Computed values

Cd1 O3 Zn2 (Cm) | HSE06@PBE | calculated smallest direct gap: 1.774 eV
zincblende InP (F-43m), -2.25% uniaxial strain along [110], other dimensions held | HSE06@PBE | calculated smallest direct gap: 1.359 eV; vs observed: unstrained InP (F-43m): band gap 1.3 eV (300 K)
Bi2 Te3 (R-3m), +1% biaxial strain in the (0001) plane, other dimensions held | PBE+D3(BJ) | calculated smallest direct gap: 0.218 eV; vs observed: unstrained Bi2 Te3 (R-3m): smallest direct gap 0.18 eV
ordered Ge0.25Si0.75O2 (Fmm2), at 3 GPa | HSE06@PBE | calculated smallest direct gap: 6.833 eV
Cl1 In1 O1, free-standing 2D crystal, -1.2% biaxial strain in its plane | PBE+D3(BJ) | calculated smallest direct gap: 2.819 eV
Al1 Ga1 S6 Sc2 (R3), -1% uniaxial strain along [0001] | B3LYP | calculated smallest direct gap: 3.245 eV
Ba3 Se1 Si1 (P3m1), on the lattice of Sr3SiSe | r²SCAN | calculated smallest direct gap: 0.659 eV
Ca1 H2 (P42/mnm) | GGA-PBE | calculated smallest direct gap: 2.902 eV
CdSnO2 (P4/nmm) | PBE+D3(BJ) | calculated smallest direct gap: 1.325 eV
Al1 N1, free-standing 2D crystal | HSE06@PBE | calculated smallest direct gap: 4.939 eV
In1 N6 Sc5 (C2/m), -1% biaxial strain in the (100) plane | r²SCAN | calculated smallest direct gap: 1.554 eV
Ga2 In1 O6 Sc1 (P-3m1) | GGA-PBE | calculated smallest direct gap: 2.110 eV
Al7 B1 N8 (P3m1) | HSE06@PBE | calculated smallest direct gap: 5.397 eV
cubic GeTe | HSE | calculated smallest direct gap: 0.551 eV
cubic perovskite PbZrO3, started as Pm-3m | GGA-PBEsol | calculated smallest direct gap: 2.365 eV
Al3 Ga4 N8 Sc1 (Pm), -3% uniaxial strain along [100], other dimensions held | r²SCAN | calculated smallest direct gap: 3.203 eV
N8 Si5 Zr1 (F-43m) | GFN1-xTB (tight binding) | calculated smallest direct gap: 2.089 eV
B2 N1 P1 (P-6m2), at 1 GPa | PBE+D3(BJ) | calculated smallest direct gap: 0.428 eV
stishovite (SiO2) | SCAN | calculated smallest direct gap: 5.959 eV; vs observed: optical gap 8.75 eV (single crystal, 290 K, optical absorption threshold)
Al2 Ru1 (Fddd), +2% uniaxial strain along [100] | LDA | calculated smallest direct gap: 1.183 eV
O6 Pb2 Sb1 Sc1 (Fm-3m) | GGA-PBE | calculated smallest direct gap: 2.674 eV
ordered Si0.5Ge0.5 (P3m1), +0.5% uniaxial strain along [1-100] | GFN1-xTB (tight binding) | calculated smallest direct gap: 0.993 eV
La1 Lu1 O6 Y2 (Pm) | HSE | calculated smallest direct gap: 5.525 eV
Hf1 O8 Sn3 (P2/m), on the lattice of HfTi3O8 | GGA-PBEsol | calculated smallest direct gap: 2.959 eV
Si5 Sn1 (P3m1), +2.4% shear strain between [0001] and [11-20] | HSE | calculated smallest direct gap: 1.035 eV
Hf1 O4 Si1 (F-43m) | GW (G₀W₀@PBE) | calculated smallest direct gap: 6.928 eV
ordered In0.25Al0.75As (Cm) | GW (G₀W₀@PBE) | calculated smallest direct gap: 2.090 eV
Ca4 Ge1 N4 (P21/c), +3% biaxial strain in the (010) plane | GGA-PBEsol | calculated smallest direct gap: 1.373 eV
ordered W0.5Mo0.5Se2, free-standing 2D crystal | HSE | calculated smallest direct gap: 2.119 eV
Mo4SSeTe6 (P3m1) | rSCAN (remark: doubtful: the gap is so narrow that the bands may be crossed or inverted) | calculated smallest direct gap: 0.086 eV
α-PbO2-type SnO2 (Pbcn), -2.25% uniaxial strain along [100] | mBJ | calculated smallest direct gap: 2.969 eV; vs observed: SnO2 (Pbcn): band gap 3.74 eV (film, optical transmission)
As2 In5 P2 Sb1 (I-4m2) | HSE06+D3(BJ) | calculated smallest direct gap: 0.585 eV